Calculated properties

1. FeCo2 (P4/mmm): r²SCAN volume 11.2 Å³ per atom
2. Ca3MgO4 (Pm-3m): r²SCAN volume 12.8 Å³ per atom
3. Cd<sub>3</sub>Se<sub>2</sub>Te (Imm2, No. 44): r²SCAN volume 30.8 Å³ per atom
4. Sn<sub>2</sub>Ti<sub>5</sub> (C2/m, No. 12): r²SCAN volume 18.2 Å³ per atom
5. Ca3AsN (Pnma): r²SCAN+rVV10 volume 21.1 Å³ per atom; vs observed: volume = 21.59 Å³/atom (diffraction)
6. TiAl35As18P18 (Pm): r²SCANh volume 21.7 Å³ per atom
7. Sc8Ni7CuP8H (Pm), no spin: r²SCAN volume 13.5 Å³ per atom
8. AlFeV<sub>6</sub> (Pm-3, No. 200): r²SCAN volume 13.0 Å³ per atom
9. CdN<sub>2</sub>Ti<sub>3</sub> (P6<sub>3</sub>/mmc, No. 194): LDA volume 12.1 Å³ per atom
10. Dy3CuSnSe7 (P63): r²SCAN+rVV10 volume 23.8 Å³ per atom
11. GdNi2Cd (Pmma): r²SCAN volume 17.6 Å³ per atom
12. corundum-type chromia: r²SCAN+U volume 9.7 Å³ per atom; vs observed: volume = 9.64 Å³/atom (diffraction)
13. Mg31VO32 (Pm-3m): r²SCAN0 volume 9.1 Å³ per atom
14. AgCd<sub>2</sub>InS<sub>4</sub> (Cm, No. 8): HSE06 volume 25.2 Å³ per atom
15. Bi<sub>3</sub>O<sub>12</sub>Sr<sub>5</sub> (P-1, No. 2): r²SCAN volume 15.4 Å³ per atom
16. Au<sub>2</sub>HfZn (Fm-3m, No. 225): r²SCAN volume 17.5 Å³ per atom